Simulation summary

Formula & Space group & Case & Functional & Remark & Result & measured \\
\hline
AlInSb$_2$ & P3m1 & biaxial ε$_∥$ = +4.5%, (11$\bar{2}$0) plane & SCAN & - & atomic volume 34.0 Å³/atom & - \\
NaSrBa$_2$ & F$\bar{4}$3m & - & MACE-MPA-0 (machine-learned potential) & - & G$_{Hill}$ 2.11 GPa; aggregate Young's modulus Y (VRH) 5.82 GPa; C$_{11}$ 8.58 GPa; C$_{12}$ 7.95 GPa; C$_{44}$ 5.61 GPa; Poisson's ratio (Voigt–Reuss–Hill average) 0.381 & - \\
TiTaW2 & F-43m & - & HISS+SOC & - & calculated E$_g$ 0.00 eV & - \\
GaNiAu$_2$ & P4/mmm & using the Ir$_2$NiGa cell parameters & r²SCAN & - & lowest q = 0 optical phonon frequency ν$_{opt}$ (minus sign if imaginary) -46.15 cm⁻¹ & - \\
Ga$_3$AlRh$_6$Fe$_2$ & I4mm & - & r²SCAN & - & net magnetization 0.73 Bohr magnetons per atom & - \\
Ag2CdSnSTe3 & Cm & - & r²SCAN & - & lowest q = 0 optical phonon frequency ν$_{opt}$ (minus sign if imaginary) 28.46 cm⁻¹ & - \\
C11b AlCr$_2$ & - & - & HISS & - & atomic volume 12.1 Å³/atom & - \\
CdMgSrAs$_2$O$_8$ & R3 & - & GGA-PBEsol & - & average electron effective mass 0.34 m_0 & - \\
GaAl$_5$ & C2 & - & PET-OMAD-S (machine-learned potential) & - & atomic volume 22.6 Å³/atom & - \\
Zr3Si5 & P-62m & - & r²SCAN & - & ΔE$_f$ -0.59 eV per atom & - \\
BiSeI (bismuth selenoiodide) & C2/m & - & PET-OMAD-S+D3(BJ) (machine-learned potential) & without LO-TO splitting & highest-frequency Γ mode without LO–TO splitting 182 cm⁻¹ & BiSeI (Pnma): highest zone-centre phonon = 181 cm⁻¹ (film, Raman) \\
MnRb$_2$CsO$_4$ & I$\bar{4}$ & - & r²SCAN & - & ΔE$_f$ -1.78 eV per atom & - \\
Pt2CuAl2 & P3m1 & - & r²SCAN & - & ρ$_{calc}$ 10.79 g/cm3; avg. NN distance r$_{NN}$ 2.489 Å; unit-cell parameter a 4.171 Å; cell parameter along the c axis 5.183 Å; average Pt-site bond length (11 nearest neighbors) 2.676 Å & - \\
Li$_2$SiN$_2$ & I4/mmm & - & AM05 & - & average electron effective mass 0.36 m_0 & - \\
ZnPt$_4$Ba & F$\bar{4}$3m & - & rSCAN & - & electronic DOS in a window of about ±0.2 eV centered on the Fermi energy 0.630 states/eV per atom & - \\
Cu3In & Pm-3m & on the lattice of Ag3In & HSEsol & - & calculated E$_g$ 0.00 eV & - \\
Zr$_2$N & I4$_1$/amd & - & r²SCAN & - & unit-cell parameter a 4.522 Å; cell parameter along the c axis 9.632 Å; ρ$_{calc}$ 6.624 g/cm3; avg. NN distance r$_{NN}$ 2.240 Å; shortest N–X distance (X in the first shell) 2.240 Å; maximum distance from N to its first-shell neighbors 2.267 Å & - \\
KAu₂PSe₄ & I222 & under 3 GPa pressure & r²SCAN+D3(BJ) & - & calculated lowest direct bandgap 0.747 eV & - \\
In$_2$ZnTi & P4/mmm & using the ScZnIn$_2$ cell parameters & HISS & doubtful & mean magnitude of the group velocity on the Fermi surface 7.276 10⁵ m/s & - \\
Sc$_2$Sr$_3$O$_6$ & I4/mmm & biaxial ε$_∥$ = -1.2%, (001) plane & GGA-PBEsol & - & atomic volume 14.5 Å³/atom & - \\
RhNaTe$_2$ & R$\bar{3}$m & - & GGA-PBEsol & - & lowest q = 0 optical phonon frequency ν$_{opt}$ (minus sign if imaginary) 90.39 cm⁻¹ & - \\
Nb$_2$CuS$_5$O & P1 & - & GGA-PBEsol & - & ΔE$_f$ -0.82 eV per atom & - \\
Ba$_4$SSe$_3$ & P4/mmm & - & GGA-PBEsol & - & Debye temperature derived from elastic moduli 221.8 K & - \\
Ga$_2$AuLa$_3$ & P4/mmm & biaxial ε$_∥$ = -0.75%, (001) plane & LDA & - & electronic DOS in a window of about ±0.2 eV centered on the Fermi energy 0.827 states/eV per atom; strain energy per atom 0.752 meV atom⁻¹; mean biaxial stress (tension positive) -0.422 GPa & - \\